Simulation summary

A nanosheet of Zr2HfS6 (space group P-31m) (1 layer) was studied in HSEsol, where its computed minimum direct band gap equals 2.493 eV.
AlCu7Ni6 (space group Amm2) was studied in PBEsol, where its unit-cell parameter a equals 4.099 Å, its cell parameter along the b axis equals 2.533 Å and its unit cell dimension c equals 29.70 Å.
Within rVV10, a nanosheet of TaZr3Se8 (space group R-3m) (1 layer) is found to have a computed bandgap of 0.00 eV.
iron distannide (space group Fmmm) was studied in SOGGA, where its electronic density of states near the Fermi level (within about 0.4 eV) equals 0.572 states/eV per atom and its maximum spin magnetic moment on a single atom equals 1.882 μB. In the lab, FeSn2 (I4/mcm) shows an ordered moment of 1.7 μB (for Fe, at 5 K).
A neutral Ta-on-Sn antisite defect in Sn2CoTa6 (space group P31m) (27-atom cell, from the pure elements) was studied in PBEsol, where its formation energy equals 1.31 eV.
A neutral Ag-on-Zn antisite in Ag3ZnAl6 (space group P-3m1) (40-atom cell, from the pure elements) was studied in PET-OMat-S (machine-learned potential), where its formation energy equals -0.20 eV.
Within r2SCAN+rVV10, a neutral Sb vacancy defect in CuRb2Cs3Sb2 (space group R-3m) (32-atom cell) is found to have a cell spin magnetic moment of 1 μB and a maximum spin magnetic moment on a single atom of 0.063 μB.
A neutral Se-on-Sn antisite defect in SnHgSe (space group Cmme) (24-atom cell, from the pure elements) was studied in rev-vdW-DF2 (remark: doubtful: the cell's symmetry or starting geometry may have kept it from a lower structure), where its formation energy equals 1.74 eV.
Al3FeRu4 (space group P4/mmm) was studied in optB88-vdW, where its electronic density of states near the Fermi level (within about 0.4 eV) equals 0.619 states/eV per atom and its maximum spin magnetic moment on a single atom equals 2.277 μB.
The (010) facet of HgCd4SeTe4 (space group Cm) (4.5 Å film) was studied in PBEsol, where its EA equals 3.55 eV.
S incorporated on the Br sublattice (5-fold site) in NiK2Br5 (space group P4/mmm) (1 in 20) was studied in r²SCAN (remark: doubtful: the cells may differ in a second way, such as a distortion that only some of them made, so their differences needn't come from the stated change), where its electronic density of states near the Fermi level (within about 0.4 eV) equals 0.232 states/eV per atom, its spin polarization ratio near the Fermi energy equals -32.73 %, its cell spin magnetic moment equals 0.500 μB and its maximum spin magnetic moment on a single atom equals 1.264 μB.
BaMg2P2O8 (space group P-3) was studied in BEEF-vdW, where its electron effective mass m* equals 0.55 m_e.
Zn incorporated on the Pd sublattice (site 2 of 2) in PdCa2 (space group P31m) (1 in 9) was studied in HSE06, where its substitution energy equals 1.29 eV.
In4ZnP4S (space group R3m) was studied in PBEsol, where its heat of formation equals -0.30 eV atom⁻¹.
Within r²SCAN, C incorporated on the N sublattice (site 3 of 7) in In3Sc4N7 (space group Imm2) (1 in 14) (remark: doubtful: the moment doesn't fit the electron count, so bands are partly filled on this k-mesh) is found to have a computed largest energy gap near the Fermi level of 0.933 eV and a computed HOMO-LUMO gap of 0.000 eV.
Within HSE06, Al incorporated on the vanadium sublattice in B2 RuV (1 in 16) (remark: doubtful) is found to have an electronic density of states near the Fermi level (within about 0.4 eV) of 0.905 states/eV per atom.